Simulation summary

AgMn₄Se₈ (F4̄3m, cubic)
functional: r²SCAN
mean Bader effective charge QB of Ag: 0.34 e
mean Bader effective charge QB of Mn: 1.18 e
mean Bader effective charge QB of Se: -0.63 e

MgRu₂Si (Cmcm, orthorhombic)
functional: r²SCAN
shortest Ru–Si bond length: 2.36 Å
shortest Mg–Ru bond length: 2.73 Å

LiCa₂BiSe₄ (P2/m, monoclinic)
functional: r2SCAN+rVV10 shifted to the HSE06 gap
calculated E_onset − Eg: 0.16 eV
optical absorption edge at 10 μm⁻¹ (direct transitions only): 2.97 eV
linear absorption coefficient (direct transitions, 589 nm): 0.00 per μm
ideal PCE at 0.5 μm absorber thickness (direct transitions only): 13.2 %

CuMo₆Se₆ (C2/m, monoclinic)
functional: r2SCAN+rVV10
mean atomic volume: 20.9 A^3/atom

CaPd4Sn12 (Im-3)
functional: r²SCAN
bare intraband plasma frequency ħω_p: 3.27 eV
lowest plasmon energy ħω_pl: 13.07 eV
localized surface plasmon resonance quality factor −ε1/ε2 at 633 nm: 0.30
total solar absorptance of an opaque surface: 30 %
luminous transmittance T_lum for a 10 nm thin film: 16 %
mean ε2 over 800–2500 nm (interband only, no Drude term): 66

BaNiAl4 (Cmcm)
functional: r²SCAN
5p orbital population per Ba atom (occupied states): 5.9
centre of gravity of the occupied Ba 5p states with respect to the Fermi energy: -12.92 eV
3d orbital population per Ni atom (occupied states): 8.9
centre of gravity of the occupied Ni 3d states with respect to the Fermi energy: -2.23 eV
3p orbital population per Al atom (occupied states): 2.3
centre of gravity of the occupied Al 3p states with respect to the Fermi energy: -2.75 eV

C₈H₁₂N₈O₅ (P1̄, triclinic)
functional: r2SCAN+rVV10
mean atomic volume: 8.5 A^3/atom
experimental value: volume = 9.04 Å³/atom (298 K, diffraction)

C₃₂H₃₆Cl₂N₄O₄Ru (P1̄, triclinic)
functional: r2SCAN+rVV10
mean atomic volume: 9.3 A^3/atom